Calculated properties

r2SCAN+SOC gives CaZn3Ga (I4mm) (on the lattice of SrZn3Ga) a density of states N(E) averaged over approximately EF ± 0.2 eV of 0.388 states/eV per atom.

r²SCAN gives zincblende CoN (pressure: 12 GPa) a density of states N(E) averaged over approximately EF ± 0.2 eV of 0.686 states/eV per atom and a mean magnitude of the group velocity on the Fermi surface of 5.134 10⁵ m/s.

optB88-vdW predicts that CaY2Pt3 (P4/mmm, no. 123) has a density of states N(E) averaged over approximately EF ± 0.2 eV of 0.479 states/eV per atom.

PBEsol predicts that hexagonal close-packed Rh has a density of states N(E) averaged over approximately EF ± 0.2 eV of 1.631 states/eV per atom, a Drude ħω_p (rms average over x, y and z) of 8.470 eV, a Drude ħω_p (ab-plane component) of 7.930 eV, a Drude plasma energy ħω_p along the c axis of 9.457 eV, a ρ0λ averaged over transport directions of 3.665 10⁻¹⁶ Ω m² and a resistivity–mean free path product in the basal plane of 4.513 10⁻¹⁶ Ω m². As measured, Rh (Fm-3m) has a plasma energy of 5.19 eV (from infrared Drude fit, optical), a plasma energy of 4.16 eV (from infrared Drude fit, optical) and a product of resistivity and mean free path of 4.5 10⁻¹⁶ Ω m² (film, by Fuchs' model, Fuchs-Sondheimer fit of resistivity against thickness).

PBEsol gives TiIrCu (Cmcm) a density of states N(E) averaged over approximately EF ± 0.2 eV of 0.401 states/eV per atom.

r²SCAN gives Mg4RhAu (P4/mmm) a density of states N(E) averaged over approximately EF ± 0.2 eV of 0.244 states/eV per atom.

r²SCAN predicts that TiNi3Cu2 (P4/mmm, no. 123) has a density of states N(E) averaged over approximately EF ± 0.2 eV of 0.481 states/eV per atom, a Drude ħω_p (rms average over x, y and z) of 3.166 eV, a Drude ħω_p (ab-plane component) of 3.472 eV, a Drude plasma energy ħω_p along the c axis of 2.441 eV, a ρ0λ averaged over transport directions of 17.30 10⁻¹⁶ Ω m² and a resistivity–mean free path product in the basal plane of 14.58 10⁻¹⁶ Ω m².

AM05 gives Fe3GaAl2 (P4/mmm, no. 123) ((001)-plane biaxial strain: -1.2%) a density of states N(E) averaged over approximately EF ± 0.2 eV of 1.098 states/eV per atom, a spin polarization near EF of -70.68 %, a highest spin moment of any atom of 0.773 μB, a total energy per atom referenced to zero strain of -2.583 meV/atom and a mean in-plane stress σ∥ (positive = tensile) of -3.616 GPa.

r²SCAN gives Ag5Cu (Pmmm, no. 47) a density of states N(E) averaged over approximately EF ± 0.2 eV of 0.257 states/eV per atom, a Drude ħω_p (rms average over x, y and z) of 8.975 eV and a ρ0λ averaged over transport directions of 8.513 10⁻¹⁶ Ω m².

N12 gives Pd2InSn (P4/mmm) a density of states N(E) averaged over approximately EF ± 0.2 eV of 0.321 states/eV per atom, a Drude ħω_p (rms average over x, y and z) of 6.550 eV, a Drude ħω_p (ab-plane component) of 6.770 eV, a Drude plasma energy ħω_p along the c axis of 6.086 eV, a ρ0λ averaged over transport directions of 11.24 10⁻¹⁶ Ω m² and a resistivity–mean free path product in the basal plane of 10.62 10⁻¹⁶ Ω m².

r2SCAN+rVV10 gives GeSe2 (P63mc, no. 186) a density of states N(E) averaged over approximately EF ± 0.2 eV of 0.199 states/eV per atom.

HSE06 gives Mg3CuNi2In3 (P-62m, no. 189) a density of states N(E) averaged over approximately EF ± 0.2 eV of 0.251 states/eV per atom.

mBEEF gives tetragonal SrRuO3 (I4/mcm, no. 140) (under uniaxial strain of +2% in the [001] direction, other dimensions fixed) a density of states N(E) averaged over approximately EF ± 0.2 eV of 0.250 states/eV per atom, a spin polarization near EF of -95.50 %, a highest spin moment of any atom of 1.409 μB, a total energy per atom referenced to zero strain of 3.962 meV/atom and a σ (uniaxial, tension positive) of 5.646 GPa. As measured, SrRuO3 (Pnma) has an ordered moment of 1.4 μB (for Ru, at a low temperature, by neutron diffraction, on a powder).

MS-PBEl gives BaZnSi3 (I4mm, no. 107) a density of states N(E) averaged over approximately EF ± 0.2 eV of 0.305 states/eV per atom.

LAK predicts that TiMo2TaSi4 (Pmm2, no. 25) (-3% [010] uniaxial strain) has a density of states N(E) averaged over approximately EF ± 0.2 eV of 0.442 states/eV per atom.

HSE06 predicts that Ta2NbIr (Fm-3m, no. 225) has a density of states N(E) averaged over approximately EF ± 0.2 eV of 0.227 states/eV per atom and a mean magnitude of the group velocity on the Fermi surface of 3.747 10⁵ m/s.

PBEsol predicts that WMoRu2 (Pmmm) (on the lattice of WMoPt2) has a density of states N(E) averaged over approximately EF ± 0.2 eV of 1.218 states/eV per atom and a mean magnitude of the group velocity on the Fermi surface of 4.334 10⁵ m/s.

r2SCAN+rVV10 gives WNb (Fd-3m, no. 227) a density of states N(E) averaged over approximately EF ± 0.2 eV of 0.684 states/eV per atom and a mean magnitude of the group velocity on the Fermi surface of 6.915 10⁵ m/s.

HSE06 gives CdSiN2 (R-3m, no. 166) (same cell size and shape as CdCN2) a density of states N(E) averaged over approximately EF ± 0.2 eV of 0.088 states/eV per atom.

HISS predicts that InGaNSb (R3m, no. 160) (remark: doubtful: this method may have relaxed the cell to another structure than the given one) has a density of states N(E) averaged over approximately EF ± 0.2 eV of 0.191 states/eV per atom.

r2SCAN+SOC gives Si4Ge3Sn (R3m) a density of states N(E) averaged over approximately EF ± 0.2 eV of 0.069 states/eV per atom.

optB86b-vdW gives TiNiCuAl (F-43m, no. 216) ((001)-plane biaxial strain: -0.5%) a density of states N(E) averaged over approximately EF ± 0.2 eV of 0.518 states/eV per atom, a mean magnitude of the group velocity on the Fermi surface of 3.113 10⁵ m/s, a total energy per atom referenced to zero strain of 0.334 meV/atom and a mean in-plane stress σ∥ (positive = tensile) of -0.742 GPa.

HSE06 predicts that TiRh7 (Fm-3m) (+1% biaxial strain in the (001) plane) has a density of states N(E) averaged over approximately EF ± 0.2 eV of 0.826 states/eV per atom, a total energy per atom referenced to zero strain of 3.742 meV/atom and a mean in-plane stress σ∥ (positive = tensile) of 4.269 GPa.

SOGGA gives WCu2Ni (Pmmm) (on the lattice of WPt2Ni) a density of states N(E) averaged over approximately EF ± 0.2 eV of 0.836 states/eV per atom and a mean magnitude of the group velocity on the Fermi surface of 2.863 10⁵ m/s.